{"compound": "TiWNi2Si2", "space_group": "P21/m", "method": "r²SCAN", "volume [Å³ per atom]": 13}
{"compound": "Zn2Pd3Pt3 intermetallic", "space_group": "No. 47", "method": "r²SCAN", "volume [Å³ per atom]": 15}
{"compound": "niobium tantalum carbide Nb4TaC5", "space_group": "No. 87", "method": "HSEsol+SOC", "volume [Å³ per atom]": 11}
{"compound": "Mg5Hg3 intermetallic", "space_group": "No. 65", "method": "GGA-PBEsol", "volume [Å³ per atom]": 21, "measured": "Mg5Hg3 (P63/mcm): volume = 21.90 Å³/atom (diffraction)"}